DFT results

With MACE-MPA-0 (machine-learned potential), we obtain for Ru2C3 (space group P63/mmc) a volume of 9.3 Å^3/atom.
Calculations on hcp Zn (space group P6_3/mmc, no. 194) with DFT-PBEsol (remark: without LO-TO splitting) yield an ω_max(Γ) of 159 cm-1. Experimentally, it has a highest zone-centre phonon of 4.57 THz (hcp, 80 K, Γ3+ mode).
With DFT-PBEsol, we obtain for orthorhombic BaNiSTe (space group Pmm2, no. 25) (under 4 GPa pressure) a volume of 23.1 Å^3/atom.
With mBJ, we obtain for orthorhombic VTaO4 (space group Cmc2_1, no. 36) (under 10 GPa pressure) a net magnetic moment μ of 0.33 μB per atom.
With PBE+D3(BJ), we obtain for monoclinic HfCl4 (space group P2/c, no. 13) a volume of 27.3 Å^3/atom. Experimentally, it has a volume of 27.35 Å³/atom (diffraction).
With PET-MAD-S 1.6 (machine-learned potential), we obtain for Zn4PTe2Br (space group Pmm2) a volume of 26.4 Å^3/atom.
Calculations on monoclinic CaV2O6 (space group C2/m, no. 12) (under 3 GPa pressure) with DFT-PBE yield a hole eff. mass (directional harmonic avg.) of 2.240 m_0.
With PET-OMAD-S (machine-learned potential), we obtain for Si5Ge4Sn (space group R3m) (-0.8% biaxial strain in the (0001) plane) a volume of 22.1 Å^3/atom.
Calculations on cubic HfC (space group Fm-3m, no. 225) (with the lattice vectors of TiC) with WC yield a bulk elastic modulus of 541 GPa. In the lab, unstrained HfC (B1 NaCl, Fm-3m) shows a bulk modulus of 242 GPa (298 K).
Calculations on baddeleyite-type TiO2 with DFT (r2SCAN) yield a volume of 9.7 Å^3/atom. When it is measured, the volume is 8.68 Å³/atom (diffraction).
Calculations on SnBiSbTe4 (space group R3m) with rev-vdW-DF2 yield a volume of 32.5 Å^3/atom.
Calculations on rhombohedral YTiAl2O6 (space group R3, no. 146) with MACE-MPA-0 (machine-learned potential) yield a ΔHf of -3.15 eV per atom.
Calculations on orthorhombic GeF2 (space group Pnma, no. 62) (biaxial ε∥ = -0.75%, (001) plane) with PBE+D3(BJ) yield a volume of 16.3 Å^3/atom. When unstrained GeF2 (P212121) is measured, the volume is 16.73 Å³/atom (diffraction).
Calculations on monoclinic BaSrTi2O6 (space group Pm, no. 6) (biaxial ε∥ = +0.8%, (100) plane) with DFT-PBEsol yield a total energy per atom referenced to zero strain of 0.908 meV per atom and a half-trace of the in-plane stress tensor (compression negative) of 1.784 GPa.
With PBE+U, we obtain for tetragonal NaSrV2F11 (space group I4/m, no. 87) an a of 7.978 Å and a lattice parameter c of 11.11 Å.
With DFT (r2SCAN), we obtain for trigonal InGa2AlS4 (space group P3m1, no. 156) (remark: doubtful: it includes the strain energy of another functional's geometry) a ΔHf of -0.80 eV per atom.
With DFT-PBEsol, we obtain for orthorhombic CaTiO3 (space group Pnma) (-1% biaxial strain in the (001) plane) a computed E_gap of 2.39 eV. As measured, unstrained CaTiO3 (Pnma) has a band gap of 3.24 eV (powder, diffuse reflectance).
Calculations on orthorhombic NbSn2 (space group Fddd, no. 70) with DFT (r2SCAN) yield a DOS near EF (about ±0.4 eV) of 0.469 states/eV per atom.
With DFT (LDA), we obtain for orthorhombic ordered Sn0.5Ge0.5Se (space group Pmc2_1, no. 26) (ε_[100] = -3%, uniaxial) a volume of 23.3 Å^3/atom.
Calculations on monoclinic CsCrCl3 (space group C2/m, no. 12) with DFT-PBEsol (remark: not the ground state) yield a highest spin magnetic moment among all atomic sites of 3.598 Bohr magnetons. In the lab, CsCrCl3 (phase not stated) shows an ordered moment of 3.2 μB (for Cr, neutron diffraction).
With DFT (r2SCAN), we obtain for tetragonal PdAu3 (space group I4/mmm, no. 139) a DOS near EF (about ±0.2 eV) of 0.300 states/eV per atom and a mean Fermi velocity ⟨vF⟩ of 9.779 10⁵ m/s.
Calculations on MgSnCd2S4 (space group C2/m) (at 12 GPa) with DFT-PBE yield a volume of 18.5 Å^3/atom.
With DFT-PBE, we obtain for rhombohedral MgSnAs2 (space group R3m, no. 160) (ε_[11-20] = -1.5%, uniaxial) a total energy per atom referenced to zero strain of 1.096 meV per atom and a uniaxial tensile stress (negative in compression) of -0.806 GPa.
With DFT-PBEsol, we obtain for tetragonal Ba2SnTiO6 (space group P4/mmm, no. 123) a lowest zone-centre optic mode frequency (negative when imaginary) of -234.1 cm-1, an average ε∞ of 5.488, a mean long-wavelength refractive index of 2.343 and an optical birefringence (extraordinary minus ordinary) of -0.032.
Calculations on monoclinic H2InTiO4 (space group Pm, no. 6) with DFT-PBE yield a mean Ti-site bond distance (CN = 6) of 2.096 Å.
Calculations on α-GaN (biaxial ε∥ = -3%, (11-20) plane) with PBE+D3(BJ) yield a computed E_gap of 2.04 eV. As measured, unstrained GaN (wurtzite, P63mc) has a band gap of 3.4 eV (at Γ).
With DFT (r2SCAN), we obtain for IrCu5 (space group C2/m) (on the lattice of NiCu5) a DOS near EF (about ±0.2 eV) of 0.496 states/eV per atom.
Calculations on orthorhombic HgB2CSn (space group Pmn2_1, no. 31) with DFT-PBEsol (remark: doubtful) yield a cell parameter along the b axis of 11.30 Å.
With DFT (r2SCAN), we obtain for PdNiGeSi (space group Pm) (+4.5% biaxial strain in the (001) plane) a DOS near EF (about ±0.2 eV) of 0.248 states/eV per atom.
With DFT-PBEsol, we obtain for tetragonal MnAu2 (space group I4/mmm, no. 139) a DOS near EF (about ±0.2 eV) of 0.315 states/eV per atom, a mean Fermi velocity ⟨vF⟩ of 8.032 10⁵ m/s, a spin polarization near the Fermi level of -1.51 % and a highest spin magnetic moment among all atomic sites of 3.782 Bohr magnetons. In experiments on MnAu2 (I4/mmm), the ordered moment is 3.04 μB (tetragonal, for Mn, 290 K).
Calculations on hexagonal Cs4SnPI3 (space group P-6m2, no. 187) (ε_[0001] = +1%, uniaxial) with PBE+D3 yield a volume of 59.3 Å^3/atom.
Calculations on hexagonal CdSe with DFT (LDA) yield a volume of 27.8 Å^3/atom. When it is measured, the volume is 28.05 Å³/atom (diffraction).